Simulation summary

compound & space group & case & expt. & theory & theoretical bandgap [eV] \\
\hline
B4 magnesium selenide & - & (11-20) facet, 8.4 Å film & bulk MgSe (zinc blende, F-43m): band gap 4.05 eV (300 K) & HSE06@PBE & 3.8 \\
V2RuCoGe2 & Pmn21 & (100) surface, 5.7 Å film & - & r²SCAN & 0.0 \\
AlAsO4 & P3121 & - & - & HSE06@PBE & 5.8 \\
Sc3Ga5BAl3N12 & P31m & - & - & HSE & 3.5 \\
orthorhombic germanium(II) selenide & - & - & band gap 1.1 eV (orthorhombic distorted rocksalt) & PBE0@PBE & 1.7 \\
Mg2Cd2HgTeSe4 & C2 & - & - & HSE06@PBE & 1.7 \\
cubic dilithium sulfide & - & (110) facet, 8.1 Å film & - & HSE06@PBE & 4.5 \\
chalcopyrite-type zinc germanium diphosphide & - & - & band gap 2.0 eV (single crystal, absorption edge and electroreflectance) & GGA-PBE & 1.2 \\
spinel CdIn2O4 & Fd-3m & - & - & GGA-PBEsol & 0.8 \\
ZrSnGe2O8 & P-1 & - & - & GW (G0W0@PBE) & 4.1 \\
monoclinic zirconium(IV) oxide & - & (010) facet, 10.4 Å film & bulk ZrO2 (monoclinic, P21/c): band gap 5.83 eV (direct) & HSE06@PBE & 3.5 \\
GeSi3 & Pmn21 & (100) surface, 3.9 Å film, hydrogen-capped & - & HSE06@PBE & 2.8 \\
Ca2ZnN2 & I4/mmm & - & optical gap 1.6 eV (roughly, an indirect gap, at 300 K, by diffuse reflectance, on a polycrystal) & HSE06@PBE & 1.8 \\
YScInN3 & Imm2 & - & - & r²SCAN & 1.6 \\
ordered Mg0.5Zn0.5F2 & P-421m & - & - & HSE & 7.1 \\
beta-Ge3N4 & P63/m & - & - & HSE06@PBE & 3.1 \\